Calculated properties

DFT (PBE) predicts that Sn$_{2}$AuPd$_{5}$ (space group Amm2) (pressure: 8 GPa) has a computed band-gap energy of 0.00 eV. PBE+D3(BJ) gives 3R-MoSSe (space group R3m) (biaxially strained by -2% in the (0001) plane) an out-of-plane strain ε$_{⊥}$ for the (0001) orientation of 1.157 %. DFT (PBEsol) gives W$_{3}$Ta$_{2}$C$_{2}$N$_{3}$ (space group P3m1) (biaxially strained by -0.5% in the (0001) plane) an out-of-plane strain ε$_{⊥}$ for the (0001) orientation of 0.222 %. DFT (LDA) gives sphalerite ZnTe a volume of 27.8 Å³ per atom. When it is measured, the volume is 28.22 Å³/atom (diffraction).